Relaxed structures from a DFT study of Bi on Ta's site in LiTaO3 (R3c)

They can include metastable forms and reference structures, such as a clean host or a free molecule. Learned potentials proposed many of the starting structures, and made any amorphous part.

A periodic cell (BiLi16O48Ta15, charge -1, net moment 1 μB), relaxed in HSE06 with forces of up to 0.10 eV/Å left:
80
Lattice="5.1374 -8.8982 0 -5.1374 -8.8982 0 -5.1374 -2.9661 -9.201" pbc="T T T"
Li -5.138 -11.853 -9.189
Li -7.688 -7.416 -9.182
Li -2.572 -7.427 -9.186
Li 0.002 -11.862 -9.126
Ta -5.138 -14.832 -8.482
Ta -7.685 -10.368 -8.485
Ta -2.591 -10.371 -8.484
Ta -5.133 -5.955 -8.485
O -4.218 -19.379 -7.624
O -1.653 -11.76 -7.622
O -4.393 -4.454 -7.62
O -4.13 -16.139 -7.522
O -1.633 -15.054 -7.517
O -6.772 -15.046 -7.524
O -4.503 -13.299 -7.529
O -6.695 -11.684 -7.513
O -4.218 -10.588 -7.524
O -7.059 -8.845 -7.526
O -1.94 -8.849 -7.522
O -4.13 -7.26 -7.521
Li -2.562 -13.37 -6.864
Li -5.138 -8.897 -6.892
Li -0.017 -8.887 -6.864
Li -2.548 -4.436 -6.858
Ta -2.588 -16.311 -6.169
Ta -5.127 -11.887 -6.171
Ta -2.555 -7.401 -6.169
Bi 0.002 -11.864 -6.145
O -3.583 -17.642 -5.229
O -3.257 -14.829 -5.201
O -1.087 -13.414 -5.191
O -6.077 -13.203 -5.201
O -3.481 -12.079 -5.225
O -5.74 -10.342 -5.215
O -0.795 -10.154 -5.183
O -3.575 -8.702 -5.209
O -6.086 -7.646 -5.209
O -0.937 -7.562 -5.196
O -3.204 -5.87 -5.231
O -3.254 -3.133 -5.185
Li -2.614 -10.369 -4.557
Li -7.669 -10.344 -4.561
Li -5.117 -5.978 -4.562
Li 0.003 -5.928 -4.523
Ta -2.546 -13.358 -3.873
Ta -5.138 -8.9 -3.891
Ta -0.017 -8.91 -3.873
Ta -2.569 -4.426 -3.871
O -1.635 -18.03 -2.932
O -1.596 -14.665 -2.851
O -4.222 -13.567 -2.929
O 0.922 -13.549 -2.939
O -1.92 -11.817 -2.937
O -4.114 -10.198 -2.93
O 1.003 -10.224 -2.933
O -1.626 -9.079 -2.851
O -4.519 -7.358 -2.935
O 0.644 -7.361 -2.922
O -1.551 -5.774 -2.927
O -1.905 -2.946 -2.854
Li 0.002 -11.865 -2.248
Li -2.556 -7.387 -2.245
Li 2.544 -7.42 -2.244
Li 0.023 -2.983 -2.249
Ta 0 -14.841 -1.575
Ta -2.571 -10.375 -1.576
Ta 2.577 -10.384 -1.575
Ta 0.001 -5.932 -1.61
O -3.578 -11.717 -0.662
O 1.924 -8.835 -0.665
O -3.471 -6.137 -0.663
O -0.996 -16.136 -0.617
O -0.614 -13.299 -0.618
O 1.56 -11.683 -0.614
O -0.934 -10.606 -0.612
O -3.198 -8.863 -0.616
O -1.004 -7.243 -0.635
O 1.639 -6.147 -0.632
O -0.629 -4.41 -0.629
O -0.938 -1.695 -0.612

A periodic cell (BiLi16O48Ta15, charge -2), relaxed in HSE06:
80
Lattice="5.1374 -8.8982 0 -5.1374 -8.8982 0 -5.1374 -2.9661 -9.201" pbc="T T T"
Li -5.146 -11.842 -9.192
Li -7.674 -7.416 -9.186
Li -2.577 -7.439 -9.19
Li 0.002 -11.861 -9.091
Ta -5.138 -14.832 -8.48
Ta -7.686 -10.362 -8.484
Ta -2.595 -10.375 -8.483
Ta -5.126 -5.957 -8.486
O -4.211 -19.335 -7.673
O -1.696 -11.774 -7.666
O -4.358 -4.486 -7.666
O -4.135 -16.146 -7.528
O -1.639 -15.059 -7.517
O -6.774 -15.038 -7.529
O -4.494 -13.301 -7.534
O -6.688 -11.687 -7.514
O -4.226 -10.582 -7.526
O -7.051 -8.842 -7.526
O -1.941 -8.842 -7.522
O -4.131 -7.27 -7.521
Li -2.548 -13.371 -6.861
Li -5.139 -8.898 -6.898
Li -0.025 -8.899 -6.862
Li -2.552 -4.424 -6.855
Ta -2.598 -16.305 -6.166
Ta -5.126 -11.899 -6.167
Ta -2.547 -7.394 -6.165
Bi 0.003 -11.864 -6.103
O -3.584 -17.649 -5.235
O -3.304 -14.853 -5.197
O -1.145 -13.511 -5.174
O -6.033 -13.229 -5.198
O -3.473 -12.075 -5.23
O -5.73 -10.345 -5.21
O -0.851 -10.06 -5.164
O -3.577 -8.691 -5.203
O -6.094 -7.653 -5.204
O -0.938 -7.512 -5.191
O -3.212 -5.865 -5.237
O -3.138 -3.131 -5.167
Li -7.656 -10.337 -4.553
Li -5.12 -5.99 -4.555
Li -2.624 -10.362 -4.549
Li 0 -5.928 -4.489
Ta -2.532 -13.37 -3.88
Ta -5.138 -8.9 -3.893
Ta -0.035 -8.916 -3.882
Ta -2.567 -4.407 -3.878
O 0.912 -13.54 -2.952
O -1.636 -18.031 -2.933
O -4.231 -13.57 -2.935
O -1.908 -11.813 -2.949
O -4.114 -10.199 -2.932
O 1.002 -10.235 -2.945
O -4.519 -7.358 -2.937
O 0.647 -7.353 -2.925
O -1.542 -5.778 -2.933
O -1.609 -14.674 -2.817
O -1.626 -9.064 -2.817
O -1.891 -2.955 -2.817
Li 0.001 -11.864 -2.254
Li -2.548 -7.371 -2.236
Li 2.528 -7.42 -2.234
Li 0.031 -2.998 -2.24
Ta 0 -14.842 -1.574
Ta -2.571 -10.375 -1.577
Ta 2.577 -10.383 -1.575
Ta 0.002 -5.931 -1.626
O -3.575 -11.736 -0.686
O 1.906 -8.828 -0.688
O -3.456 -6.125 -0.688
O -0.986 -16.137 -0.614
O -0.612 -13.298 -0.615
O 1.557 -11.682 -0.611
O -0.934 -10.609 -0.61
O -3.203 -8.872 -0.613
O -1.006 -7.243 -0.645
O 1.64 -6.145 -0.641
O -0.63 -4.411 -0.636
O -0.943 -1.687 -0.608

A periodic cell (BiLi16O48Ta15, charge +1, net moment 1 μB), relaxed in HSE06 with forces of up to 0.21 eV/Å left:
80
Lattice="5.1374 -8.8982 0 -5.1374 -8.8982 0 -5.1374 -2.9661 -9.201" pbc="T T T"
Li -2.588 -16.311 -9.19
Li -5.113 -11.901 -9.172
Li -2.567 -7.413 -9.169
Ta -5.157 -14.841 -8.493
Ta -7.661 -10.368 -8.509
Ta -2.594 -10.36 -8.493
Ta -5.131 -5.954 -8.491
O -4.234 -19.341 -7.605
O -4.419 -4.394 -7.564
O -4.102 -16.094 -7.504
O -6.774 -15.065 -7.521
O -1.601 -14.995 -7.483
O -4.55 -13.281 -7.542
O -1.613 -11.765 -7.527
O -6.727 -11.662 -7.487
O -4.204 -10.603 -7.509
O -1.934 -8.865 -7.521
O -7.061 -8.823 -7.538
O -4.125 -7.245 -7.515
Li -2.683 -13.381 -7.051
Li -5.15 -17.691 -6.873
Li -7.655 -13.372 -6.865
Li -5.124 -8.902 -6.866
Bi 0.056 -11.786 -6.298
Ta -2.542 -16.323 -6.183
Ta -5.127 -11.878 -6.167
Ta -2.572 -7.426 -6.17
O -3.572 -17.6 -5.217
O -3.125 -14.745 -5.219
O -6.129 -13.182 -5.201
O -3.476 -12.11 -5.219
O -5.752 -10.344 -5.213
O -0.711 -10.285 -5.194
O -3.569 -8.726 -5.207
O -6.056 -7.655 -5.218
O -0.925 -7.625 -5.223
O -3.18 -5.886 -5.222
O -3.408 -3.129 -5.205
O -0.893 -13.356 -5.096
Li -2.58 -10.396 -4.574
Li -0.016 -5.957 -4.614
Li 2.588 -10.361 -4.549
Li -5.044 -6.08 -4.519
Ta -5.143 -8.925 -3.88
Ta -0.004 -8.895 -3.87
Ta -2.579 -4.451 -3.875
Ta -2.664 -13.367 -3.803
O 0.891 -13.563 -2.961
O -1.636 -18.03 -2.92
O -1.627 -14.65 -2.856
O -4.273 -13.527 -2.88
O -1.926 -11.83 -2.943
O -4.12 -10.212 -2.913
O 1.007 -10.193 -2.913
O -1.631 -9.101 -2.901
O -4.534 -7.366 -2.932
O 0.626 -7.341 -2.924
O -1.587 -5.762 -2.889
O -1.942 -2.937 -2.899
Li -0.002 -11.861 -2.274
Li -2.603 -7.422 -2.299
Li 2.565 -7.44 -2.271
Li -0.034 -2.925 -2.24
Ta -0.009 -14.839 -1.58
Ta -2.561 -10.381 -1.585
Ta 2.563 -10.394 -1.577
Ta -0.03 -5.949 -1.574
O -3.49 -6.144 -0.652
O -1.012 -16.144 -0.62
O -0.623 -13.306 -0.611
O -3.57 -11.692 -0.624
O 1.562 -11.691 -0.611
O -0.927 -10.606 -0.627
O 1.95 -8.858 -0.613
O -3.182 -8.85 -0.622
O -0.995 -7.267 -0.609
O 1.617 -6.158 -0.602
O -0.634 -4.417 -0.586
O -0.926 -1.716 -0.628
Li -5.136 -8.91 -0.114

A periodic cell (BiLi16O48Ta15, charge +1, net moment 1 μB), relaxed in HSE06 with forces of up to 0.23 eV/Å left:
80
Lattice="5.1374 -8.8982 0 -5.1374 -8.8982 0 -5.1374 -2.9661 -9.201" pbc="T T T"
Li -2.638 -16.352 -9.134
Li -7.702 -16.203 -9.142
Li -5.12 -11.861 -9.136
Ta -2.563 -10.306 -8.637
Ta -5.298 -6.024 -8.622
Ta -5.104 -14.836 -8.463
Ta -7.689 -10.379 -8.418
O -0.192 -12.838 -7.921
O -1.498 -12.145 -7.7
O -4.158 -19.344 -7.468
O -4.128 -16.163 -7.505
O -1.695 -15.072 -7.52
O -6.759 -15.046 -7.521
O -4.47 -13.345 -7.48
O -6.624 -11.681 -7.497
O -4.031 -10.713 -7.501
O -1.948 -8.869 -7.526
O -7.02 -8.846 -7.484
O -4.157 -7.086 -7.511
Li -5.161 -17.746 -6.899
Li -5.105 -8.888 -6.852
Li -2.578 -13.486 -6.733
Li -7.403 -13.343 -6.691
Ta -5.054 -11.89 -6.151
Ta -2.561 -7.39 -6.187
Ta -2.579 -16.343 -6.149
Bi 0.049 -11.774 -5.959
O -3.178 -3.183 -5.253
O -3.602 -17.642 -5.194
O -3.212 -14.827 -5.161
O -6.038 -13.219 -5.186
O -3.44 -12.098 -5.167
O -5.682 -10.344 -5.225
O -0.889 -10.113 -5.163
O -3.591 -8.684 -5.244
O -6.078 -7.632 -5.189
O -0.947 -7.541 -5.185
O -3.198 -5.85 -5.249
O -1.037 -13.38 -5.113
Li -5.094 -14.827 -4.652
Li -7.603 -10.371 -4.593
Li -5.107 -5.986 -4.558
Li -2.677 -10.361 -4.528
Ta -5.124 -8.885 -3.888
Ta -0.052 -8.881 -3.879
Ta -2.55 -4.47 -3.868
Ta -2.536 -13.372 -3.813
O -1.643 -18.04 -2.973
O 0.954 -10.255 -2.984
O 0.938 -13.566 -2.924
O -4.095 -10.166 -2.898
O -4.504 -7.368 -2.904
O 0.674 -7.353 -2.894
O -1.549 -5.806 -2.888
O -1.95 -2.943 -2.945
O -1.59 -14.69 -2.809
O -4.21 -13.538 -2.843
O -1.934 -11.824 -2.847
O -1.618 -9.044 -2.807
Li -2.537 -16.366 -2.455
Li -5.174 -11.796 -2.405
Li -0.019 -11.888 -2.21
Li -2.598 -7.417 -2.187
Ta -0.02 -5.993 -1.656
Ta 0.035 -14.818 -1.563
Ta 2.497 -10.4 -1.647
Ta -2.529 -10.354 -1.54
O -0.965 -1.815 -0.841
O 1.939 -8.833 -0.702
O -0.933 -16.188 -0.589
O -0.622 -13.314 -0.599
O 1.542 -11.708 -0.637
O -0.909 -10.592 -0.581
O -3.166 -8.822 -0.582
O -0.958 -7.221 -0.578
O -3.467 -6.146 -0.613
O 1.654 -6.126 -0.56
O -0.68 -4.441 -0.588
O -3.605 -11.551 -0.478
Li -5.106 -8.977 -0.443

A periodic cell (BiLi16O48Ta15, charge +2), relaxed in DD-RSH-CAM with forces of up to 0.30 eV/Å left:
80
Lattice="5.1374 -8.8982 0 -5.1374 -8.8982 0 -5.1374 -2.9661 -9.201" pbc="T T T"
Li -2.573 -16.288 -9.106
Ta -5.163 -14.842 -8.516
Ta -7.62 -10.327 -8.505
Ta -2.581 -10.326 -8.516
Ta -5.145 -5.975 -8.47
O -4.213 -19.308 -7.612
O -4.562 -13.261 -7.581
O -1.56 -11.723 -7.561
O -4.184 -10.59 -7.554
O -4.105 -16.075 -7.511
O -6.759 -15.08 -7.525
O -1.623 -15.007 -7.461
Li -2.643 -13.344 -7.454
O -6.744 -11.66 -7.466
O -1.918 -8.862 -7.518
O -7.085 -8.817 -7.521
O -4.124 -7.222 -7.481
O -4.469 -4.437 -7.421
Li -5.116 -17.642 -6.895
Li -5.151 -8.863 -6.841
Li -2.543 -4.536 -6.847
Bi 0.117 -11.709 -6.36
Ta -5.182 -11.85 -6.255
Ta -2.539 -7.442 -6.184
Ta -2.599 -16.262 -6.131
O -3.449 -12.029 -5.296
O -3.601 -17.618 -5.223
O -3.282 -14.786 -5.152
O -6.075 -13.14 -5.202
O -5.711 -10.331 -5.231
O -3.586 -8.67 -5.196
O -6.106 -7.672 -5.214
O -0.922 -7.687 -5.216
O -3.085 -5.878 -5.214
O -3.429 -3.151 -5.179
O -0.71 -10.385 -5.139
Li -4.895 -6.248 -4.687
Li -7.675 -10.346 -4.573
Li -0.072 -5.997 -4.637
Li -2.569 -10.301 -4.544
O -0.971 -13.813 -4.362
Ta -2.818 -13.188 -3.95
Ta -5.162 -8.92 -3.879
Ta 0.025 -8.904 -3.852
Ta -2.527 -4.432 -3.869
O -1.403 -14.442 -3.131
O -4.535 -7.333 -2.956
O -1.635 -18.03 -2.914
O -2.059 -11.784 -2.923
O -4.147 -10.158 -2.877
O 1.021 -10.202 -2.891
O -1.619 -9.12 -2.909
O 0.627 -7.385 -2.874
O -1.517 -5.758 -2.909
O -1.886 -2.914 -2.902
O -4.257 -13.53 -2.834
O 1.063 -13.535 -2.83
Li -0.076 -11.882 -2.366
Li -2.561 -7.454 -2.39
Li 2.519 -7.592 -2.183
Li -0.02 -2.895 -2.189
Ta 0.118 -14.805 -1.583
Ta -2.58 -10.351 -1.557
Ta 2.581 -10.428 -1.589
Ta -0.018 -5.937 -1.573
O -1.042 -16.049 -0.726
O -0.599 -13.289 -0.649
O 1.593 -11.66 -0.562
O -3.593 -11.635 -0.564
O -0.943 -10.607 -0.631
O 2.013 -8.855 -0.621
O -3.188 -8.811 -0.617
O -0.981 -7.256 -0.588
O -3.445 -6.12 -0.621
O 1.638 -6.148 -0.621
O -0.935 -1.722 -0.586
O -0.616 -4.425 -0.547
Li -5.16 -8.866 -0.253
Li 0.08 -8.96 -0.069
Li -2.548 -13.308 -0.015

A periodic cell (BiLi16O48Ta15, charge +1, net moment 1 μB), relaxed in DD-RSH-CAM with forces of up to 0.22 eV/Å left:
80
Lattice="5.1374 -8.8982 0 -5.1374 -8.8982 0 -5.1374 -2.9661 -9.201" pbc="T T T"
Li -2.644 -16.359 -9.143
Li -7.699 -16.196 -9.145
Li -5.126 -11.865 -9.145
Ta -2.573 -10.301 -8.64
Ta -5.298 -6.024 -8.627
Ta -5.107 -14.836 -8.463
Ta -7.687 -10.379 -8.418
O -0.219 -12.841 -7.926
O -1.495 -12.157 -7.706
O -4.148 -19.354 -7.468
O -4.119 -16.148 -7.506
O -6.749 -15.064 -7.517
O -1.687 -15.087 -7.518
O -4.491 -13.346 -7.478
O -6.617 -11.666 -7.491
O -4.028 -10.732 -7.502
O -1.965 -8.874 -7.522
O -7.041 -8.844 -7.483
O -4.144 -7.061 -7.51
Li -5.155 -17.748 -6.915
Li -5.119 -8.88 -6.854
Li -2.571 -13.488 -6.748
Li -7.379 -13.343 -6.685
Ta -2.557 -7.39 -6.188
Ta -2.583 -16.34 -6.147
Ta -5.05 -11.89 -6.149
Bi 0.05 -11.78 -5.974
O -3.612 -17.622 -5.191
O -3.197 -14.82 -5.167
O -6.043 -13.206 -5.185
O -3.442 -12.109 -5.164
O -5.666 -10.344 -5.223
O -3.604 -8.667 -5.244
O -6.088 -7.647 -5.188
O -0.955 -7.556 -5.18
O -3.174 -5.851 -5.239
O -3.187 -3.198 -5.235
O -1.042 -13.364 -5.095
O -0.861 -10.12 -5.148
Li -5.092 -14.826 -4.671
Li -7.601 -10.374 -4.603
Li -5.111 -5.984 -4.57
Li -2.668 -10.359 -4.546
Ta -5.124 -8.886 -3.888
Ta -0.052 -8.88 -3.877
Ta -2.549 -4.468 -3.862
Ta -2.539 -13.372 -3.808
O -1.636 -18.052 -2.974
O 0.965 -10.231 -2.974
O 0.951 -13.586 -2.915
O -4.085 -10.152 -2.9
O -4.522 -7.369 -2.9
O 0.659 -7.351 -2.892
O -1.541 -5.79 -2.88
O -1.962 -2.939 -2.94
O -1.582 -14.678 -2.806
O -4.203 -13.552 -2.844
O -1.953 -11.826 -2.842
O -1.61 -9.058 -2.806
Li -2.536 -16.366 -2.471
Li -5.176 -11.791 -2.415
Li -0.022 -11.885 -2.215
Li -2.599 -7.423 -2.192
Ta -0.022 -5.994 -1.66
Ta 0.034 -14.824 -1.557
Ta 2.501 -10.395 -1.645
Ta -2.536 -10.355 -1.538
O -0.97 -1.825 -0.841
O 1.958 -8.828 -0.701
O -0.943 -16.177 -0.585
O -0.602 -13.313 -0.6
O 1.53 -11.687 -0.634
O -0.923 -10.61 -0.578
O -3.157 -8.821 -0.581
O -0.967 -7.211 -0.577
O -3.475 -6.163 -0.61
O 1.646 -6.138 -0.557
O -0.664 -4.443 -0.584
O -3.616 -11.542 -0.49
Li -5.106 -8.973 -0.427

A periodic cell (BiLi16O48Ta15), relaxed in DD-RSH-CAM:
80
Lattice="5.1374 -8.8982 0 -5.1374 -8.8982 0 -5.1374 -2.9661 -9.201" pbc="T T T"
Li -2.57 -16.317 -9.184
Li -5.127 -11.87 -9.185
Li -2.562 -7.413 -9.186
Ta -5.137 -14.832 -8.481
Ta -7.68 -10.375 -8.492
Ta -2.588 -10.363 -8.49
Ta -5.142 -5.956 -8.489
O -4.213 -19.447 -7.555
O -1.594 -11.723 -7.559
O -4.452 -4.423 -7.554
O -4.118 -16.115 -7.512
O -6.759 -15.067 -7.515
O -1.617 -15.059 -7.513
O -4.53 -13.3 -7.519
O -6.696 -11.665 -7.508
O -4.196 -10.611 -7.518
O -7.088 -8.85 -7.522
O -1.956 -8.859 -7.519
O -4.122 -7.23 -7.516
Li -7.674 -13.351 -6.877
Li -2.578 -13.382 -6.88
Li -5.137 -8.899 -6.879
Li -0.017 -8.871 -6.869
Ta -2.574 -16.319 -6.171
Ta -5.129 -11.873 -6.172
Bi 0.002 -11.867 -6.219
Ta -2.566 -7.409 -6.17
O -3.583 -17.613 -5.214
O -3.194 -14.8 -5.212
O -1.03 -13.272 -5.2
O -6.129 -13.164 -5.206
O -3.505 -12.093 -5.21
O -5.735 -10.337 -5.217
O -0.698 -10.268 -5.199
O -3.581 -8.698 -5.21
O -6.085 -7.651 -5.21
O -0.943 -7.627 -5.208
O -3.178 -5.881 -5.219
O -3.407 -3.154 -5.193
Li -7.687 -10.367 -4.571
Li -2.585 -10.366 -4.564
Li -5.133 -5.955 -4.574
Li 0.006 -5.932 -4.584
Ta -2.556 -13.344 -3.876
Ta -5.138 -8.9 -3.883
Ta -0.002 -8.909 -3.873
Ta -2.574 -4.441 -3.872
O -1.624 -18.039 -2.921
O -1.567 -14.639 -2.89
O -4.194 -13.581 -2.913
O 0.943 -13.572 -2.916
O -1.95 -11.821 -2.916
O -4.112 -10.182 -2.918
O 1.013 -10.195 -2.912
O -1.62 -9.117 -2.893
O -4.532 -7.365 -2.924
O 0.617 -7.373 -2.913
O -1.555 -5.746 -2.91
O -1.94 -2.934 -2.893
Li -5.127 -11.858 -2.284
Li 0.002 -11.867 -2.27
Li -2.575 -7.413 -2.285
Li 2.572 -7.422 -2.283
Ta 0 -14.835 -1.577
Ta -2.565 -10.379 -1.576
Ta 2.573 -10.388 -1.575
Ta 0 -5.932 -1.603
O -1.014 -16.121 -0.618
O -0.604 -13.301 -0.615
O -3.581 -11.677 -0.624
O 1.557 -11.672 -0.609
O -0.942 -10.613 -0.608
O -3.176 -8.853 -0.618
O 1.96 -8.852 -0.627
O -1.01 -7.222 -0.614
O -3.505 -6.161 -0.624
O 1.624 -6.167 -0.613
O -0.605 -4.411 -0.613
O -0.941 -1.717 -0.614
Li -5.14 -8.893 -0.025

A periodic cell (BiLi16O48Ta15, charge -1, net moment 1 μB), relaxed in DD-RSH-CAM with forces of up to 0.15 eV/Å left:
80
Lattice="5.1374 -8.8982 0 -5.1374 -8.8982 0 -5.1374 -2.9661 -9.201" pbc="T T T"
Li -5.138 -11.853 -9.197
Li -7.688 -7.416 -9.189
Li -2.572 -7.427 -9.194
Li 0.001 -11.862 -9.134
Ta -5.137 -14.832 -8.483
Ta -7.683 -10.367 -8.487
Ta -2.592 -10.37 -8.486
Ta -5.133 -5.958 -8.487
O -4.207 -19.394 -7.623
O -1.646 -11.743 -7.622
O -4.412 -4.457 -7.619
O -4.124 -16.123 -7.519
O -6.76 -15.059 -7.52
O -1.622 -15.065 -7.513
O -4.52 -13.303 -7.525
O -6.691 -11.669 -7.509
O -4.207 -10.601 -7.522
O -1.956 -8.854 -7.517
O -7.075 -8.848 -7.523
O -4.124 -7.244 -7.519
Li -2.559 -13.367 -6.871
Li -5.138 -8.897 -6.901
Li -0.016 -8.891 -6.871
Li -2.552 -4.436 -6.865
Ta -2.587 -16.311 -6.17
Ta -5.127 -11.886 -6.171
Bi 0.002 -11.863 -6.151
Ta -2.555 -7.402 -6.169
O -3.588 -17.625 -5.226
O -3.241 -14.832 -5.197
O -1.09 -13.393 -5.185
O -6.083 -13.187 -5.198
O -3.492 -12.092 -5.221
O -5.724 -10.345 -5.212
O -0.775 -10.162 -5.177
O -3.581 -8.686 -5.207
O -6.096 -7.659 -5.207
O -0.947 -7.574 -5.193
O -3.188 -5.874 -5.228
O -3.272 -3.146 -5.179
Li -2.61 -10.369 -4.567
Li -7.671 -10.348 -4.571
Li -5.12 -5.975 -4.571
Li 0.003 -5.928 -4.531
Ta -2.546 -13.357 -3.873
Ta -5.138 -8.9 -3.893
Ta -0.016 -8.911 -3.873
Ta -2.57 -4.426 -3.871
O -1.624 -18.046 -2.93
O -4.212 -13.581 -2.926
O 0.934 -13.563 -2.935
O -1.938 -11.82 -2.933
O -4.106 -10.18 -2.928
O 1.01 -10.207 -2.929
O -4.538 -7.361 -2.933
O 0.626 -7.363 -2.919
O -1.544 -5.758 -2.924
O -1.923 -2.95 -2.851
O -1.59 -14.648 -2.848
O -1.614 -9.093 -2.848
Li 0.002 -11.865 -2.254
Li -2.555 -7.387 -2.253
Li 2.544 -7.419 -2.252
Li 0.022 -2.984 -2.257
Ta 0 -14.84 -1.577
Ta -2.57 -10.375 -1.578
Ta 2.577 -10.384 -1.577
Ta 0.001 -5.931 -1.611
O -3.585 -11.701 -0.661
O 1.941 -8.837 -0.664
O -3.482 -6.151 -0.662
O -1.002 -16.118 -0.613
O -0.596 -13.302 -0.614
O 1.553 -11.665 -0.61
O -0.946 -10.621 -0.609
O -3.18 -8.866 -0.612
O -1.01 -7.227 -0.633
O 1.628 -6.16 -0.63
O -0.613 -4.413 -0.627
O -0.95 -1.709 -0.609

A periodic cell (BiLi16O48Ta15, charge -2), relaxed in DD-RSH-CAM with forces of up to 0.15 eV/Å left:
80
Lattice="5.1374 -8.8982 0 -5.1374 -8.8982 0 -5.1374 -2.9661 -9.201" pbc="T T T"
Li -5.147 -11.842 -9.2
Li -7.674 -7.415 -9.193
Li -2.577 -7.44 -9.197
Li 0.002 -11.861 -9.1
Ta -5.137 -14.832 -8.48
Ta -7.683 -10.359 -8.488
Ta -2.598 -10.373 -8.487
Ta -5.125 -5.962 -8.49
O -4.199 -19.344 -7.679
O -1.694 -11.76 -7.672
O -4.371 -4.492 -7.672
O -4.129 -16.129 -7.524
O -6.763 -15.051 -7.524
O -1.626 -15.07 -7.511
O -4.511 -13.304 -7.53
O -6.685 -11.671 -7.509
O -4.218 -10.594 -7.524
O -7.065 -8.843 -7.524
O -1.956 -8.848 -7.516
O -4.125 -7.257 -7.519
Li -2.546 -13.369 -6.867
Li -5.138 -8.898 -6.906
Li -0.024 -8.902 -6.868
Li -2.555 -4.423 -6.86
Ta -2.598 -16.305 -6.166
Ta -5.126 -11.898 -6.167
Ta -2.546 -7.394 -6.166
Bi 0.003 -11.863 -6.115
O -3.589 -17.634 -5.232
O -3.29 -14.858 -5.191
O -1.149 -13.492 -5.163
O -6.035 -13.215 -5.193
O -3.484 -12.086 -5.227
O -5.715 -10.348 -5.206
O -0.834 -10.066 -5.153
O -3.582 -8.676 -5.2
O -6.105 -7.665 -5.201
O -0.949 -7.522 -5.186
O -3.198 -5.869 -5.233
O -3.152 -3.144 -5.156
Li -2.621 -10.361 -4.556
Li -7.658 -10.34 -4.561
Li -5.122 -5.988 -4.562
Li 0 -5.928 -4.498
Ta -2.532 -13.369 -3.879
Ta -5.138 -8.9 -3.896
Ta -0.034 -8.917 -3.882
Ta -2.567 -4.407 -3.878
O -1.623 -18.046 -2.932
O -4.224 -13.583 -2.932
O 0.924 -13.553 -2.947
O -1.925 -11.817 -2.945
O -4.106 -10.181 -2.93
O 1.007 -10.219 -2.941
O -4.538 -7.36 -2.936
O 0.631 -7.353 -2.922
O -1.534 -5.765 -2.931
O -1.604 -14.657 -2.812
O -1.614 -9.077 -2.811
O -1.908 -2.959 -2.812
Li 0.002 -11.865 -2.26
Li -2.546 -7.372 -2.243
Li 2.527 -7.418 -2.241
Li 0.029 -2.999 -2.248
Ta 0 -14.84 -1.576
Ta -2.57 -10.375 -1.578
Ta 2.576 -10.383 -1.577
Ta 0.002 -5.931 -1.629
O -3.582 -11.723 -0.688
O 1.921 -8.829 -0.689
O -3.465 -6.138 -0.69
O -0.992 -16.118 -0.611
O -0.594 -13.301 -0.611
O 1.55 -11.663 -0.606
O -0.947 -10.624 -0.605
O -3.183 -8.876 -0.61
O -1.01 -7.229 -0.644
O 1.629 -6.156 -0.64
O -0.615 -4.415 -0.635
O -0.956 -1.702 -0.605

A periodic cell (BiLi16O48Ta15, charge +1, net moment 1 μB), relaxed in DD-RSH-CAM:
80
Lattice="5.1374 -8.8982 0 -5.1374 -8.8982 0 -5.1374 -2.9661 -9.201" pbc="T T T"
Li -2.591 -16.313 -9.199
Li -5.11 -11.906 -9.179
Li -2.567 -7.41 -9.176
Ta -5.156 -14.841 -8.494
Ta -7.659 -10.366 -8.508
Ta -2.593 -10.36 -8.493
Ta -5.133 -5.954 -8.493
O -4.221 -19.353 -7.598
O -4.439 -4.394 -7.56
O -4.097 -16.078 -7.502
O -6.762 -15.079 -7.517
O -1.594 -15.006 -7.479
O -4.564 -13.283 -7.54
O -1.603 -11.747 -7.518
O -6.719 -11.646 -7.485
O -4.191 -10.619 -7.505
O -1.951 -8.865 -7.519
O -7.077 -8.823 -7.536
O -4.118 -7.225 -7.512
Li -2.687 -13.379 -7.07
Li -5.149 -17.687 -6.885
Li -7.657 -13.374 -6.873
Li -5.125 -8.901 -6.874
Bi 0.067 -11.774 -6.313
Ta -2.546 -16.321 -6.182
Ta -5.129 -11.88 -6.168
Ta -2.571 -7.426 -6.171
O -3.579 -17.582 -5.213
O -3.112 -14.751 -5.21
O -6.135 -13.168 -5.2
O -3.487 -12.128 -5.215
O -5.733 -10.347 -5.21
O -0.686 -10.297 -5.186
O -3.578 -8.708 -5.206
O -6.067 -7.663 -5.216
O -0.935 -7.642 -5.222
O -3.163 -5.889 -5.216
O -3.426 -3.147 -5.199
O -0.885 -13.329 -5.099
Li -2.574 -10.4 -4.587
Li 2.587 -10.368 -4.559
Li -0.03 -5.963 -4.624
Li -5.041 -6.079 -4.524
Ta -5.143 -8.924 -3.882
Ta -0.005 -8.897 -3.871
Ta -2.579 -4.449 -3.873
Ta -2.674 -13.373 -3.797
O 0.905 -13.579 -2.951
O -1.624 -18.044 -2.917
O -1.62 -14.632 -2.85
O -4.266 -13.542 -2.871
O -1.947 -11.835 -2.943
O -4.115 -10.193 -2.908
O 1.017 -10.175 -2.908
O -1.622 -9.117 -2.901
O -4.552 -7.364 -2.934
O 0.606 -7.344 -2.92
O -1.579 -5.745 -2.885
O -1.96 -2.936 -2.896
Li -0.004 -11.862 -2.283
Li -2.606 -7.423 -2.31
Li 2.566 -7.439 -2.279
Li -0.036 -2.925 -2.247
Ta -0.006 -14.84 -1.577
Ta -2.562 -10.379 -1.584
Ta 2.563 -10.393 -1.577
Ta -0.031 -5.95 -1.573
O -3.498 -6.159 -0.65
O -1.017 -16.13 -0.615
O -0.604 -13.308 -0.607
O -3.578 -11.675 -0.621
O 1.556 -11.675 -0.607
O -0.938 -10.621 -0.625
O -3.166 -8.852 -0.621
O 1.968 -8.86 -0.609
O -1.003 -7.251 -0.603
O 1.607 -6.173 -0.598
O -0.618 -4.42 -0.581
O -0.935 -1.729 -0.626
Li -5.134 -8.911 -0.14
